Computed values

With GW (G₀W₀@PBE), we obtain for B1 AlN (biaxially strained by +2% in the (111) plane) a calculated smallest direct gap of 6.356 eV. Experimentally, AlN (F-43m) has a smallest direct gap of 5.93 eV (film, spectroscopic ellipsometry).
Calculations on rhombohedral Na$_{3}$SbSeS$_{3}$ (R3m, No. 160) (biaxially strained by -1.5% in the (0001) plane) with HSE06@PBE yield a calculated smallest direct gap of 2.811 eV.
Calculations on trigonal HgZnTe$_{2}$ (P3m1, No. 156) (biaxially strained by +1.5% in the (0001) plane) with r2SCAN yield a calculated smallest direct gap of 0.240 eV.
Calculations on orthorhombic SiS$_{2}$ (pressure: 2 GPa) with LDA yield a calculated smallest direct gap of 2.682 eV.